Simulation summary

zinc blende InSb was studied in PET-OMat-S (machine-learned potential), where its Hill-averaged shear modulus G_H equals 16.22 GPa, its Hill-averaged Young's modulus equals 42.57 GPa, its elastic tensor component C11 equals 50.19 GPa, its elastic tensor component C12 equals 31.53 GPa, its elastic tensor component C44 equals 23.49 GPa and its ν_H equals 0.312. Measurements on it find a shear modulus of 24.2 GPa (zincblende, isotropic polycrystal average), a Young's modulus of 61.9 GPa (zincblende, isotropic polycrystal average), a C11 of 69.18 GPa (zincblende, extrapolated to 0 K from 4.2 K, at 10 MHz, ultrasound), a C12 of 37.9 GPa, a C44 of 30.2 GPa (ZnS type, single crystal, adiabatic) and a Poisson's ratio of 0.298 (isotropic average of measured elastic constants).